trigonal ordered Cd$_{0.5}$Hg$_{0.5}$S [No. 156] by PBEsol -> computed electronic band gap 0.16 eV
cubic GePb [No. 216], (110) slab, 13.7-Å-thick slab by PBE (remark: doubtful) -> density of states N(E) averaged over approximately E$_F$ ± 0.2 eV 0.230 states/eV per atom
monoclinic Ba$_2$LaO$_6$Ta [No. 12], (010) slab, 9.1-Å-thick slab by PBE -> valence band maximum below the vacuum level 4.66 eV
chalcopyrite InLiTe$_2$ [No. 122], (110) slab, 9.2-Å-thick slab by MACE-MPA-0+D3(BJ) (machine-learned potential) -> surface energy γ 0.44 J m⁻²
trigonal AsBrCd$_2$ [No. 156], (11$\bar{2}$0) slab, 6.2-Å-thick slab by PBE (remark: doubtful: it includes the strain energy of another functional's geometry) -> surface energy γ 0.32 J m⁻²
hexagonal LaCl3 [P63/m], (0001) surface, 6.6 Å film by PBE -> mean nearest-neighbour distance 2.804 angstrom, vertical distance between the film's topmost and bottommost nuclei 4.707 angstrom, shortest interatomic distance d$_{min}$ 2.745 angstrom
rhombohedral CIn$_2$Te [No. 160] by PBE (remark: doubtful) -> C44 9.65 GPa, Voigt-Reuss-Hill Poisson ratio ν$_{VRH}$ 0.308, polycrystalline longitudinal sound velocity 3.455 km/s, transverse sound velocity v$_t$ of the polycrystalline aggregate 1.818 km/s, elastic Debye temperature θ$_D$ 205.2 K
orthorhombic ordered Hf$_{0.5}$Ti$_{0.5}$N [No. 59], (010) slab, 8.7-Å-thick slab by r2SCAN+rVV10 -> density of states N(E) averaged over approximately E$_F$ ± 0.2 eV 0.417 states/eV per atom
NiAs-type BiRh [No. 194], (10$\bar{1}$0) slab, 3.6-Å-thick slab by PBE -> mean nearest-neighbour distance 2.753 angstrom, vertical distance between the film's topmost and bottommost nuclei 2.174 angstrom, shortest interatomic distance d$_{min}$ 2.753 angstrom
wurtzite CdS [P63mc], (10-10) surface, 10.7 Å film by PBE0@PBE -> valence band maximum below the vacuum level 6.95 eV [expt.: CdS (P63mc): ionisation energy = 7.21 eV]
1T-Se$_2$Sn [No. 164], two-dimensional crystal, 4 monolayers by PBE+D3(BJ) -> EA 5.27 eV [expt.: Se2Sn (P-3m1): electron affinity = 5.18 eV (n-type)]
monoclinic Se$_4$SnZr [No. 10], two-dimensional crystal, 2 monolayers by r2SCAN+D3(BJ)+SOC -> density of states N(E) averaged over approximately E$_F$ ± 0.2 eV 0.170 states/eV per atom
rhombohedral BiSSbTe$_2$ [No. 160] by LDA (VWN) -> hole conductivity effective mass (directional harmonic mean) 0.156 m_0
ε-InSe, two-dimensional crystal, 2 monolayers by rSCAN -> computed electronic band gap 1.39 eV [expt.: InSe (P-6m2): optical gap = 1.9 eV (film, 2 layers, 300 K, photoluminescence)]
trigonal MoSSe$_3$V [No. 156], phosphorus substitutional on selenium (site 1 of 3), -1% equibiaxial strain parallel to (0001), P doping level 8.33% by PBE+D3(BJ) -> density of states N(E) averaged over approximately E$_F$ ± 0.4 eV 0.466 states/eV per atom, spin polarisation near the Fermi level -20.51 %, total spin magnetic moment of the cell 3.237 μB, maximum local spin moment 0.756 μB
trigonal ordered W$_{0.5}$Mo$_{0.5}$Se$_2$ [No. 164], neutral tungsten vacancy, supercell size: 36 atoms by PBE+D3(BJ) -> average outward relaxation of the first-neighbor shell around the defect -0.043 angstrom, maximum host-atom displacement 0.051 angstrom
luzonite-type Ga$_{0.75}$In$_{0.25}$P, zinc substitutional on gallium, 1 of 12 replaced by PBE (remark: doubtful: it includes the strain energy of another functional's geometry) -> substitution energy 0.74 eV
tetragonal AlCoFeNi [No. 99], (110) slab, 4.1-Å-thick slab by PBEsol -> total magnetic moment per atom 1.05 μ_B/atom
trigonal AlN$_6$Sc$_2$Y$_3$ [No. 156], carbon substitutional on nitrogen (site 2 of 6), doped with 5.56% carbon by r2SCAN -> total spin magnetic moment of the cell 0.961 μB, maximum local spin moment 0.296 μB
rhombohedral graphite (C) [R-3m], neutral C interstitial, 32-atom cell, from the pure elements by LDA (remark: doubtful: it includes the strain energy of another functional's geometry) -> formation energy E$_f$ 7.41 eV
orthorhombic GeSi$_5$ [No. 44], (100) slab, 5.8 Å thick hydrogen-passivated film by PBEsol -> computed lowest direct bandgap 1.357 eV
GeSSe [P3m1], sheet, 1 layer by HSE03 (remark: doubtful) -> valence band maximum below the vacuum level 5.94 eV
TiNbC2 [R-3m], (11-20) surface, 6.2 Å film by PET-MAD-S 1.6 (machine-learned potential) -> surface energy γ 3.63 J m⁻²
rhombohedral GeSb$_2$Te$_4$ [No. 166], (10$\bar{1}$1) slab, 7.6-Å-thick slab by r2SCAN -> surface energy γ 0.20 J m⁻²
Zn5SeTe4 [Imm2] by PET-OMat-S (machine-learned potential) -> G$_{VRH}$ 21.55 GPa, VRH Young's modulus 55.59 GPa, Voigt-Reuss-Hill Poisson ratio ν$_{VRH}$ 0.290, polycrystalline longitudinal sound velocity 3.681 km/s, transverse sound velocity v$_t$ of the polycrystalline aggregate 2.003 km/s, elastic Debye temperature θ$_D$ 218.2 K
trigonal HfReSi [No. 157], neutral silicon vacancy (9-fold site), 27-atom cell, chemical potentials of the pure elements by PET-OMAD-S (machine-learned potential) -> formation energy E$_f$ 3.82 eV
Ga2AlP3 [P3m1], (11-20) surface, 3.9 Å film by LDA -> EA 3.84 eV
L12 PdAu3 [Pm-3m] by r2SCAN -> density 17.20 g/cm³, mean nearest-neighbour distance 2.877 angstrom, length of lattice vector a 4.068 angstrom, mean interatomic distance between gold and its 12 nearest neighbouring atoms 2.877 angstrom, mean interatomic distance between palladium and its 12 nearest neighbouring atoms 2.877 angstrom
InGaBAl3P6 [Cm] by PET-OMat-S (machine-learned potential) -> incompressibility 82 GPa
hexagonal MoRu$_3$ [No. 194], (0001) slab, 6.5-Å-thick slab by r2SCAN -> electron work function 4.83 eV
InGaN2 [R-3m] by MACE-MPA-0+D3(BJ) (machine-learned potential) -> average volume per atom 11.0 Å³ per atom
hexagonal BN [No. 187] by rVV10 -> length of lattice vector a 2.516 angstrom, density 2.268 g/cm³, mean nearest-neighbour distance 1.453 angstrom, mean interatomic distance between boron and its 3 nearest neighbouring atoms 1.453 angstrom [expt.: a = 2.504, c = 6.674 Å (α-BN, graphite type); BN (amorphous): density = 2.28 g/cm³ (296 K)]